Simulation summary

1. Ta$_2$Nb$_2$AsSb$_3$ (Pmm2): r2SCAN atomic volume 20.3 A^3/atom
2. TaWTi$_2$C$_4$ (R3m): HSE03 atomic volume 10.3 A^3/atom
3. CdAl2SnO6 (P-3m1): SevenNet-0+D3(BJ) (machine-learned potential) atomic volume 11.7 A^3/atom
4. Ag$_2$HgSiTe$_4$ (Pmn2$_1$): MACE-MPA-0 (machine-learned potential) atomic volume 32.8 A^3/atom
5. Cu$_2$Pt (Cmcm): AM05 atomic volume 12.7 A^3/atom
6. KLaGe$_2$O$_6$ (Imm2): MACE-MPA-0 (machine-learned potential) atomic volume 11.4 A^3/atom
7. In$_4$Al$_3$P$_4$As$_3$ (R3m): PBEsol atomic volume 24.3 A^3/atom
8. Hf2V2CN2 (Imm2): HSE06 atomic volume 11.6 A^3/atom
9. ScAgSeTe (R$\bar{3}$m): LDA atomic volume 23.3 A^3/atom
10. Cs2Y2S3Te (P3m1), -3% biaxial strain in the (0001) plane: PBEsol atomic volume 28.8 A^3/atom
11. YWN$_3$ (P2$_1$/m): LDA atomic volume 14.9 A^3/atom
12. Ti4RhAg (P4/mmm): r2SCAN+SOC atomic volume 16.2 A^3/atom
13. SrCa$_3$Pb$_6$Ga$_2$ (R3m): HSE06 atomic volume 30.2 A^3/atom
14. MoAl$_2$ (Cmmm): r2SCAN-L atomic volume 15.0 A^3/atom
15. InAuSb$_2$ (P$\bar{4}$m2): LDA atomic volume 30.4 A^3/atom
16. ordered Mg$_{0.2}$Hg$_{0.8}$S (R3m): r2SCAN atomic volume 25.3 A^3/atom
17. K2NiF4-type Ba$_2$ZrO$_4$: r2SCAN atomic volume 16.9 A^3/atom; vs lab value: volume 17.16 Å³/atom (diffraction)
18. MgGeP2 (I-42d), +1% biaxial strain in the (100) plane: r2SCAN atomic volume 22.3 A^3/atom
19. Li$_2$SnGeSe$_2$S$_2$ (Fmm2): r2SCAN+SOC atomic volume 23.0 A^3/atom
20. Y$_2$ZnAl$_3$ (P6$_3$/mmc): HSE06 atomic volume 20.1 A^3/atom
21. Ba2AuCu2 (R-3m): HSE06 atomic volume 34.4 A^3/atom
22. ordered Cs$_{0.5}$Rb$_{0.5}$Br (R$\bar{3}$m), under 3 GPa pressure: SG4 atomic volume 37.7 A^3/atom
23. CdHg$_2$ZnS$_4$ (Cm): r2SCAN atomic volume 24.1 A^3/atom
24. Zr$_3$PtSe$_8$ (P$\bar{3}$m1): r2SCAN+D3(BJ) atomic volume 24.4 A^3/atom